DFT results

Within GAM, ScAsO4 in Pbcn is found to have an average high-frequency dielectric constant of 4.469 and a long-wavelength index of refraction (isotropic average) of 2.114. Within r²SCAN, LaZn2Ge2 in P-3m1, #164 is found to have a formation enthalpy of -0.45 eV/atom. FeRuSi8 in Cmmm, #65 was studied in PBEsol (remark: without LO-TO splitting), where its highest Γ-point phonon frequency equals 469 cm⁻¹. Within GAM, WTiRu6 in P-6m2, #187 is found to have a density of states within about 0.2 eV of the Fermi energy of 1.308 states/eV per atom. In2Ga3As2Sb3 in R3m (+1% biaxial strain in the (10-10) plane) was studied in PET-OMAD-S (machine-learned potential) (remark: without LO-TO splitting), where its highest Γ-point phonon frequency equals 236 cm⁻¹. BaCa2LaNi in P4/mmm was studied in MS-B86bl, where its theoretical E_gap equals 0.00 eV. LaYSc2Au4Si4 in C2/m, #12 was studied in PET-OMAD-S (machine-learned potential), where its lowest optical-branch frequency at the BZ center (negative for an imaginary mode) equals -79.30 cm⁻¹. Within r²SCAN, Sr2CaB2O6 in C2/m, #12 is found to have a max. Γ phonon freq. (computed cell) of 1265 cm⁻¹. Within PBEsol, Mo6PtRh in Pm-3, #200 (remark: without LO-TO splitting) is found to have a highest Γ-point phonon frequency of 275 cm⁻¹. HfTi2Zn3 in P4/mmm, #123 was studied in optB88-vdW (remark: doubtful: it includes the strain energy of another functional's geometry), where its formation enthalpy equals -0.20 eV/atom. Within PBEsol0, Ag2O3 in Fdd2 is found to have a cell volume per atom of 12.1 Å3/atom. When Ag2O3 (Fdd2) is measured, the volume is 12.36 Å³/atom (diffraction). Y3As2Bi in P-3m1, #164 was studied in r²SCAN, where its lowest optical-branch frequency at the BZ center (negative for an imaginary mode) equals 82.88 cm⁻¹. Within rVV10, ordered Zr0.5Ti0.5Se2 in P2/m, #10 is found to have a formation enthalpy of -1.18 eV/atom. Within r²SCAN+SOC, iridium monoboride in P63/mmc, #194 is found to have a density of states within about 0.2 eV of the Fermi energy of 0.143 states/eV per atom. Within LAK, Hf2CSb in R-3m, #166 is found to have a formation enthalpy of -0.66 eV/atom. Within HSE06, Na2TiO3 in C2/c, #15 is found to have a theoretical minimum direct band gap of 5.515 eV.